Calculated properties

With r2SCAN meta-GGA, we obtain for titanium nitride (-0.5% uniaxial strain along [001]) (remark: without LO-TO splitting) an ω<sub>max</sub>(Γ) of 535 cm⁻¹.
Calculations on MgZn<sub>7</sub>S<sub>6</sub>Se<sub>2</sub> (space group P3m1) with r2SCAN meta-GGA yield a m<sub>e</sub>* of 0.19 m_e.
With DFT (PBEsol), we obtain for delta′-NbN (space group P63/mmc) (+3% uniaxial strain along [0001]) (remark: without LO-TO splitting) an ω<sub>max</sub>(Γ) of 631 cm⁻¹.
With CHGNet 0.3.0 (machine-learned potential), we obtain for CoZnO2 (space group P1) a Θ<sub>D</sub> (elastic) of 312.9 K.
With PET-OMat-S (machine-learned potential), we obtain for NbAlN<sub>2</sub> (space group P3m1) an atomic volume of 12.0 A^3/atom.
Calculations on Cs<sub>2</sub>ClBr (space group P4/mmm) with r2SCAN+D3(BJ) yield an atomic volume of 37.0 A^3/atom.
Calculations on hexagonal diamond silicon with revPBE yield an atomic volume of 20.9 A^3/atom. Experimentally, Si (Fd-3m) has a volume of 20.02 Å³/atom (298 K, diffraction).
Calculations on Si<sub>2</sub>CGe (space group I-42d) (+1% biaxial strain in the (001) plane) with r2SCAN meta-GGA (remark: without LO-TO splitting) yield an ω<sub>max</sub>(Γ) of 693 cm⁻¹.
With DFT (PBEsol), we obtain for SnHfO<sub>3</sub> (space group Pm-3m) (remark: without LO-TO splitting) an ω<sub>max</sub>(Γ) of 595 cm⁻¹.
Calculations on TiAlCo<sub>4</sub> (space group F-43m) with DFT (PBE) yield a calculated band-gap energy of 0.00 eV.
With r2SCAN meta-GGA, we obtain for CdMg<sub>2</sub>ZnS<sub>3</sub>Se (space group Cm) an atomic volume of 23.3 A^3/atom.
With PET-OMat-S (machine-learned potential), we obtain for TiCuAl (space group I4mm) (on the lattice of NiCuAl) a Hill-averaged shear modulus G<sub>H</sub> of 69.98 GPa, an aggregate Young's modulus Y (VRH) of 192.6 GPa, an elastic modulus C<sub>11</sub> of 276.8 GPa, an elastic modulus C<sub>12</sub> of 236.2 GPa, an elastic modulus C<sub>13</sub> of 243.4 GPa and an elastic modulus C<sub>33</sub> of 366.4 GPa.